## In1 O3 Sc1(112̄0) slab (R3c), 5.5 Å slab
LDA results
theoretical smallest direct gap: 1.853 eV

## ordered BiSbSe₀.₅Te₂.₅ (Pm)
HSE06@PBE results
theoretical smallest direct gap: 0.448 eV

## Cd2ZnSe3 (I-4m2), (100) surface, 6.4 Å film
HSE06@PBE results
theoretical smallest direct gap: 2.291 eV
lab value: bulk Cd2ZnSe3 (alloy, P63mc): band gap 1.99 eV (295 K, photoluminescence)

## ordered In₀.₄Ga₀.₆As (Imm2)
rSCAN results
remark: doubtful: the gap is so narrow that the bands may be crossed or inverted
theoretical smallest direct gap: 0.105 eV
lab value: In0.4Ga0.6As (alloy, F-43m): band gap 0.9 eV (polycrystal, direct, n-type, extrapolated to 0 K, optical absorption)